First-principles data

- LuTaO4(001) surface in P2/c, monoclinic, t_film = 10.5 Å: GGA-PBEsol E_vac − E_CBM 3.1 eV
- Na3Cl2Br in I4/mmm: PET-OMat-S (machine-learned potential) ΔH_f -1.9 eV atom⁻¹
- stishovite (SiO2) in P42/mnm, tetragonal, (110) slab, t_film = 8.9 Å: HSE06@PBE calculated E_g 5.6 eV; vs observed: bulk SiO2 (P42/mnm): optical gap 8.75 eV (single crystal, 290 K, optical absorption threshold)
- ZrTe2 in P-3m1, trigonal, isolated sheet, 4L: r²SCAN+D3(BJ)+SOC DOS within ~0.2 eV of E_F 0.282 states/eV per atom